When scandium niobate (ScNbO4) [No. 30] is calculated with HSE, the theoretical band gap is 4.92 eV. Experiment gives ScNbO4 (P2/c) an optical gap of 4.8 eV (from a fit with excitons, not a Tauc plot, at room temperature, by diffuse reflectance, on a powder).

We ran anisotropic Eliashberg theory in PBEsol on BaRu2Sb2 [I4/mmm] and found that its superconducting temperature by anisotropic Eliashberg theory is 0.0 K.

When TaV3H4 [C2/m] is calculated with r²SCAN, the magnetic moment is 0.00 μB per atom.

When Al8 Mo3 [No. 12] is calculated with PBEsol, Reuss's bound at 300 K, the Reuss bulk modulus at 300 K by PBEsol is 143.9 GPa.